crystal  space group  system  functional  remark  result  observed
trigonal BaMgSbH  P3m1, trigonal  -  r²SCAN  -  cell volume per atom 25.8 Å^3/atom  -
monoclinic Sn2HfSiO8  C2/m, monoclinic  -  r²SCAN  -  conduction-band effective mass 0.32 m_e  -
tetragonal Hg2SSe  P-4m2, tetragonal  -  r²SCAN  without LO-TO splitting  highest optical phonon frequency at Γ 252 cm⁻¹  -
orthorhombic ZrPdAl2  Cmcm, orthorhombic  -  MS2  -  average DOS within approximately ±0.2 eV of the Fermi level 0.408 states/eV per atom  -
rhombohedral La2AgC  R-3m, rhombohedral  -  mBEEF  -  average DOS within approximately ±0.2 eV of the Fermi level 0.720 states/eV per atom; average Fermi velocity 3.132 10⁵ m/s  -
orthorhombic AlInSbBi  Pmm2, orthorhombic  -  r²SCAN  -  maximum distance from Al to its first-shell neighbors 2.762 angstrom  -
monoclinic Ca5MgSe6  Cm, monoclinic  -  PBEsol  -  polycrystalline transverse sound velocity 1.353 km/s; ΘD (elastic) 142.9 K  -
chalcopyrite magnesium germanium diphosphide  -  ε_[001] = +2.4%, uniaxial  r²SCAN  -  mean transverse strain ε_trans -0.839 %  -
monoclinic yttrium(III) oxide  -  [100], [010] shear strain component = +2.25%  r²SCAN  without LO-TO splitting  highest optical phonon frequency at Γ 612 cm⁻¹  unstrained Y2O3 (Ia-3): highest zone-centre phonon 592 cm⁻¹ (powder, Raman)
triclinic Mg4Cd2TeSe5  P1, triclinic  ε_[001] = +2%, uniaxial  vdW-DF3-opt1  -  cell volume per atom 28.1 Å^3/atom  -
trigonal AgCu2Al3  P-3m1, trigonal  -  PBEsol  -  ρλ along the c-axis 9.244 10⁻¹⁶ Ω m²  -
tetragonal Rb2Sr2AsSb  P4mm, tetragonal  -  r²SCAN  -  formation enthalpy -0.96 eV per atom  -
tetragonal CoPt2Sn  P4/mmm, tetragonal  -  HSE06  not the ground state; doubtful: the run may have ended in a false, metastable or unconverged electronic or spin state; without LO-TO splitting  highest optical phonon frequency at Γ 190 cm⁻¹  -
cubic AgLa  Pm-3m, cubic  -  r²SCAN-L  -  cell volume per atom 28.0 Å^3/atom  volume 26.58 Å³/atom (diffraction)
CsK4H5  C2/m  -  r²SCAN  -  lattice constant a 13.63 angstrom; unit-cell parameter b 4.090 angstrom; c-axis lattice parameter 10.13 angstrom; ρ 1.987 g cm⁻³; mean distance to the closest neighbouring atom 2.797 angstrom; cell angle beta (conventional cell) 119.4 °  -
tetragonal Na2RuO2Cl4  I4/mmm, tetragonal  -  GW (G₀W₀@r²SCAN)  -  calculated lowest direct band-gap energy E_dir 3.906 eV  -